TaW3CN3 in Pmm2, #25 | DFT (PBEsol) | cell volume per atom 10.2 Å^3/atom
CsRbPdH4 in P-4n2, #118 | r2SCAN meta-GGA | cell volume per atom 22.9 Å^3/atom
Au2ZnGe in Fm-3m | MACE-MPA-0 (machine-learned potential) | lowest zone-centre optic mode frequency (negative when imaginary) 58.75 cm-1
ScFeO3 in Amm2, #38 | DFT (PBEsol) (remark: not the ground state) | lowest zone-centre optic mode frequency (negative when imaginary) 172.8 cm-1
LiCaIrH6 in F-43m | r2SCAN meta-GGA | ρ_calc 4.746 g/cm^3 | mean nearest-neighbour (NN) spacing 1.844 angstrom | unit cell dimension a 7.002 angstrom | mean bond length between the Li site and its 12 nearest neighbours 2.477 angstrom
Ni3ZnC in Pm-3m, #221, +1.6% biaxial strain in the (001) plane, other dimensions held | r2SCAN meta-GGA | lowest zone-centre optic mode frequency (negative when imaginary) 139.7 cm-1
cadmium monoxide (CdO) in Pm-3n, #223 | HSE06 hybrid DFT | theoretical bandgap 1.53 eV [experiment: CdO (Fm-3m): optical gap = 2.1 eV (mostly optical values, may exceed electronic gap)]
ordered InSbTe2.5Se0.5 in Pm, #6 | PET-MAD-S 1.6 (machine-learned potential) (remark: doubtful: it includes the strain energy of another functional's geometry) | mixing enthalpy with respect to R3m InSbTe3 and R3m InSbSe3 -3.311 meV/atom
In3GaAlP5 in Cm | r2SCAN meta-GGA | cell volume per atom 23.5 Å^3/atom
TiVSi in P4/nmm | MACE-MPA-0 (machine-learned potential) | formation energy -0.69 eV/atom
WVS3Se in P3m1, #156 | rVV10 (remark: without LO-TO splitting) | top zone-centre optical mode 398 cm-1
Ba2AgCu in P4/mmm, #123 | HSE06 hybrid DFT | density of states within about 0.2 eV of the Fermi energy 0.827 states/eV per atom
ordered Ge0.25Si0.75C in P-4m2, #115, +3% uniaxial strain along [001] | r2SCAN meta-GGA | static k value 10.1
ZnAlInO4 in Imma, #74 | r2SCAN+D4 | formation energy -2.30 eV/atom
Ti3Zn2Cd in Cmmm, #65 | MACE-MPA-0 (machine-learned potential) | formation energy -0.09 eV/atom
CdMg2S2Se in R3m, #160, at 2 GPa | DFT (PBEsol) (remark: without LO-TO splitting) | top zone-centre optical mode 351 cm-1
K2GaScO4 in P2/m | HISS+SOC | electron effective mass 0.40 m_e
Ga2Al2BP5 in R3m | PET-OMat-S+D3(BJ) (machine-learned potential) | isotropic shear modulus μ (Hill approximation) 51.94 GPa | Young's modulus E in the Hill approximation 131.8 GPa | stiffness matrix element C11 163.9 GPa | stiffness matrix element C12 58.49 GPa | stiffness matrix element C13 51.07 GPa | stiffness matrix element C33 209.8 GPa
carborundum (SiC) in P4_2/mnm, #136, +0.8% biaxial strain in the (001) plane | r2SCAN meta-GGA | cell volume per atom 10.9 Å^3/atom [experiment: unstrained SiC (R3m): volume = 10.34 Å³/atom (diffraction)]
Zn3CdBi2P2N8 in P1 | HSE06 hybrid DFT | ρ_calc 7.306 g/cm^3 | mean nearest-neighbour (NN) spacing 1.832 angstrom | unit cell dimension a 5.164 angstrom | unit cell dimension b 5.433 angstrom | length of lattice vector c 7.295 angstrom | mean bond length between the Bi site and its 4 nearest neighbours 2.346 angstrom
BaCu3In in I4mm, #107, on the lattice of BaAg3In | r2SCAN meta-GGA | density of states within about 0.2 eV of the Fermi energy 0.429 states/eV per atom
barium iron tantalate (Ba2FeTaO6) in Fm-3m, #225 | evGW@r2SCAN (remark: not the ground state) | theoretical bandgap 3.82 eV
CsGaS2 in C2 | r2SCAN meta-GGA | mean bond length between the S site and its 2 nearest neighbours 2.289 angstrom
W4Nb3 in R-3m | HSE06 hybrid DFT | cell volume per atom 16.5 Å^3/atom
HfAg2 in P4/nmm | HISS | isotropic shear modulus μ (Hill approximation) 44.48 GPa | Young's modulus E in the Hill approximation 116.2 GPa | stiffness matrix element C11 165.2 GPa | stiffness matrix element C12 53.13 GPa | stiffness matrix element C13 86.28 GPa | stiffness matrix element C33 117.0 GPa
FeRuB2 in Imm2, #44 | r2SCAN meta-GGA | formation energy -0.13 eV/atom
NbVNi2 in Imma | PET-OMat-S (machine-learned potential) | isotropic shear modulus μ (Hill approximation) 49.60 GPa | Young's modulus E in the Hill approximation 136.5 GPa | highest Gamma-point phonon wavenumber of the calculated cell 268.7 cm-1 | mixing enthalpy with respect to P4/nmm NbNi and P4/nmm VNi 37.42 meV/atom | VRH Poisson's ratio 0.376 | longitudinal wave velocity of the polycrystalline aggregate 5.556 km s⁻¹
Ru2CuAl in P4mm, #99, on the lattice of Ag2CuAl | r2SCAN+rVV10 | density of states within about 0.2 eV of the Fermi energy 0.573 states/eV per atom | average vF 1.971 10⁵ m/s
SrZn2F6 in P-31m, #162, -1% uniaxial strain along [1-100] | PET-MAD-S 1.6 (machine-learned potential) | cell volume per atom 14.1 Å^3/atom
ordered In1.5Ga0.5NAs in Cm, #8 | PET-MAD-S 1.6+D3(BJ) (machine-learned potential) (remark: without LO-TO splitting) | top zone-centre optical mode 540 cm-1
wurtzite InP in P63mc | DFT-LDA | cell volume per atom 24.7 Å^3/atom [experiment: InP (F-43m): volume = 25.03 Å³/atom (diffraction)]
Ca2AgAs in Fm-3m, #225 | MACE-MPA-0 (machine-learned potential) | isotropic shear modulus μ (Hill approximation) 16.52 GPa | Young's modulus E in the Hill approximation 43.43 GPa | stiffness matrix element C11 75.04 GPa | stiffness matrix element C12 20.96 GPa | stiffness matrix element C44 11.75 GPa | VRH Poisson's ratio 0.314